Within revPBE+D3, yellow-phase CsSnI₃ is found to have a formation enthalpy of -0.96 eV per atom.
Within r²SCAN+rVV10, corrected for spin-orbit coupling, NiWO₄ in P2/c, No. 13 is found to have a formation enthalpy of -2.02 eV per atom. Measurements on it find a formation enthalpy of -1128 kJ/mol (298 K).
Heusler Pd₂HfAl was studied in r²SCAN+rVV10, corrected for spin-orbit coupling, where its formation enthalpy equals -0.83 eV per atom.
Within vdW-DF-cx, L12 PdCu3 in Pm-3m is found to have a formation enthalpy of -0.10 eV per atom.
La5Ge3 in P63/mcm was studied in DFT-PBE, where its formation enthalpy equals -0.70 eV per atom.
kagome-staircase Ni₃V₂O₈ was studied in hybrid DFT (HSE06), where its formation enthalpy equals -2.03 eV per atom.
La₄InSbS₉ in P4₁2₁2, No. 92 was studied in r²SCANh, where its formation enthalpy equals -1.93 eV per atom.
Within DFT-PBE, D019 YAl3 in P63/mmc is found to have a formation enthalpy of -0.44 eV per atom. In experiments on it, the formation enthalpy is -185.6 kJ/mol (Calvet calorimetry).
Within vdW-DF3-opt2, alpha-Li₃N is found to have a formation enthalpy of -0.49 eV per atom. Experimentally, it has a formation enthalpy of -164.4 kJ/mol (298 K).
melilite-type Sr₂CdGe₂OS₆ was studied in DFT (r2SCAN), where its formation enthalpy equals -1.41 eV per atom.
Within PBE+D3, full-Heusler Co₂VGa is found to have a formation enthalpy of -0.34 eV per atom. Measurements on it find a formation enthalpy of -113.6 kJ/mol (powder, 298 K, high-temperature direct synthesis calorimetry).
siderite (FeCO₃) in R3̄c, No. 167 was studied in r²SCAN+U, where its formation enthalpy equals -1.61 eV per atom. Measurements on it find a formation enthalpy of -740.6 kJ/mol, or -1.535 eV/atom (298 K).
LuNiC₂ in Amm2, No. 38 was studied in PBE0, where its formation enthalpy equals -0.36 eV per atom.
Within DFT-PBE, α-quartz GeO2 in P3121 is found to have a formation enthalpy of -1.58 eV per atom. In experiments on it, the formation enthalpy is -1.857 eV/atom (hexagonal).
Ba₂GdInTe₅ in Cmc2₁, No. 36 was studied in r²SCAN+rVV10, corrected for spin-orbit coupling, where its formation enthalpy equals -1.56 eV per atom.
Within DFT-PBE, H3PO4 in P21/c is found to have a formation enthalpy of -1.53 eV per atom. In experiments on it, the formation enthalpy is -1279 kJ/mol (298.15 K).
Within optB88-vdW, enargite-type Cu₃PS₄ is found to have a formation enthalpy of -0.32 eV per atom.
CeSn3 in Pm-3m was studied in DFT-PBE, where its formation enthalpy equals -0.54 eV per atom. Experimentally, it has a formation enthalpy of -234 kJ/mol, or -0.607 eV per atom (give or take 0.021, by direct calorimetry).
Ba₃Gd₂P₄S₁₆ in Pbcn, No. 60 was studied in r²SCANh, where its formation enthalpy equals -1.41 eV per atom.
Within BEEF-vdW, Cs₂AgF₄ in Cmce, No. 64 is found to have a formation enthalpy of -2.24 eV per atom.
EuSe₂ in I4/mcm, No. 140 was studied in vdW-DF3-opt2, where its formation enthalpy equals -1.43 eV per atom.
demicheleite-(Br) (BiSBr) was studied in vdW-DF2, where its formation enthalpy equals -0.59 eV per atom. Experimentally, BiSBr (Pnma) has a formation enthalpy of -168 kJ/mol (give or take 0.02, at 298 K, from decomposition pressures).
Within BEEF-vdW, with its ensemble's spread, Ru₂VGe in Fm3̄m, No. 225 is found to have a formation enthalpy of -0.35 eV per atom.
GdScS3 in Pnma was studied in r²SCAN+rVV10, where its formation enthalpy equals -2.31 eV per atom.
Bi₂Fe₄O₉ in Pbam, No. 55 was studied in r²SCAN+U, where its formation enthalpy equals -1.59 eV per atom.
marcasite-type FeSe₂ in Pnnm, No. 58 was studied in HSE06+D3, where its formation enthalpy equals -0.38 eV per atom. When it is measured, the formation enthalpy is -108.7 kJ/mol, or -0.37553 eV/atom (298 K).
Within AM05, Sr₂SnSe₅ in P2₁2₁2, No. 18 is found to have a formation enthalpy of -1.18 eV per atom.
Within DFT-PBE, B2 FeAl is found to have a formation enthalpy of -0.32 eV per atom. In the lab, it shows a formation enthalpy of -12.2 kcal/mol (B2).
Cs₂CuCl₄ in Pnma, No. 62 was studied in DFT (r2SCAN), where its formation enthalpy equals -1.66 eV per atom.